DFT results

In experiments on Ni2Fe(CN)6 (phase not stated), the density is 1.892 g/cm³. According to r2SCAN+rVV10, Ni2Fe(CN)6 (#162) has a density ρ of 3.03 g cm⁻³, an energy relative to competing phases of 293 meV atom⁻¹ and a crystal binding energy relative to isolated atoms of 5.74 eV per atom. At the HSEsol level, La4BrCl5 (Cm) shows an atomic volume of 31.1 A^3/atom. According to r2SCAN, Mg2RuH4 (Cmcm) has a density ρ of 3.66 g cm⁻³, an energy relative to competing phases of -35 meV atom⁻¹ and a crystal binding energy relative to isolated atoms of 3.12 eV per atom. At the r2SCAN level, BAsO3 (#9) shows a net magnetic moment μ of 0.00 μ_B/atom. According to r2SCAN+rVV10, Na3SrNbO5 (#12) has an atomic volume of 14.0 A^3/atom. At the r2SCAN+rVV10 level, ordered AgI0.5Br0.5 (#47) shows a formation energy from the elements of -0.34 eV per atom. According to r2SCAN, Er2HgSb2 (P4/nmm) has a density ρ of 9.25 g cm⁻³ and a total density of states (TDOS) at E_F of 0.221 per eV per atom. Experiment gives CsAgCl2 (Cmcm) a volume of 29.84 Å³/atom (diffraction). At the HSE06 level, CsAgCl2 (#119) shows an atomic volume of 31.7 A^3/atom. At the r2SCAN level, TiMnAs2 (P-3m1) shows a maximum local magnetic moment of 3.78 μ_B, a saturation magnetic polarisation J_s of 0.70 T, an abs((N_↑ − N_↓)/(N_↑ + N_↓)) at E_F of 1 % and a magnetic energy difference ΔE = E_other − E_FM (lowest-energy other order) of 42 meV per magnetic atom. According to PBE, Ni7Ga (Fm-3m) has an atomic volume of 11.2 A^3/atom. As measured, CuInSnS4 (cubic, Fd-3m) has a density of 4.906 g/cm³ (calculated from X-ray cell). At the r2SCAN level, CuInSnS4 (#74) shows a density ρ of 4.85 g cm⁻³, an energy relative to competing phases of -17 meV atom⁻¹ and a crystal binding energy relative to isolated atoms of 3.65 eV per atom. At the r2SCAN level, RbTlAlF5 (#47) shows a formation energy from the elements of -3.22 eV per atom. At the the learned potential PET-MAD, at its own relaxed structure and not DFT's level, Li3Be2Rh2F13 (P3) shows a MLIP-relaxed volume of 11.87 A^3/atom, a formation energy from a machine learning potential at its own optimized geometries of -2.674 eV per atom and an energy relative to competing phases from a machine-learning potential at its own optimized geometries of 71 meV atom⁻¹. According to r2SCAN, the YReSi(101) surface (#62) has a surface energy per unit area of 1.47 J/m2. According to r2SCAN+rVV10, ordered TiI0.5Br1.5 (#31) has a net magnetic moment μ of 0.00 μ_B/atom. Experiment gives MgFe2O4 (Fd-3m) a formation enthalpy of -1441.5 kJ/mol (magnesioferrite, 298.15 K). According to r2SCAN+U, spinel magnesium ferrite has a formation energy from the elements of -2.07 eV per atom.